Simulation summary

crystal & symmetry & system & method & remark & result & observed \\
\hline
defect chalcopyrite zinc gallium selenide & - & (001) in-plane biaxial strain of +2% & LDA & - & direction-averaged hole mass m$_{h}$ (harmonic mean) 0.274 mₑ; strain energy 3.651 meV/atom; mean in-plane stress σ$_{∥}$ (positive = tensile) 1.230 GPa & - \\
ScBi$_{2}$FeO$_{6}$ & #146 & +2% biaxial (0001) strain at constant perpendicular cell length & HSE06 & - & total magnetic moment per atom 0.50 μB per atom & - \\
HgBeS$_{2}$ & #186 & - & PET-OMAD-S (machine-learned potential) & - & B$_{0}$ 68 GPa & - \\
Co$_{4}$GeSi$_{3}$ & #146 & under +1.5% shear between [0001] and [11$\bar{2}$0] & GFN1-xTB (tight binding) & - & strain energy 0.682 meV/atom; tangential stress 1.250 GPa & - \\
Mn$_{4}$Te$_{3}$Se & #166 & - & PBE & - & total magnetic moment per atom 0.00 μB per atom & - \\
rhombohedral germanium telluride & - & (0001) in-plane biaxial strain of -1% & PBEsol & - & strain perpendicular to the (0001) plane 0.931 % & - \\
rock-salt scandium nitride & #225 & - & r2SCAN & without LO-TO splitting & top zone-centre optical mode 306 cm^-1 & ScN (Fm-3m): highest zone-centre phonon = 340.7 cm⁻¹ (film, spectroscopic ellipsometry) \\
Co$_{2}$AgSn & #225 & - & PBE & not the ground state & total magnetic moment per atom 0.41 μB per atom & - \\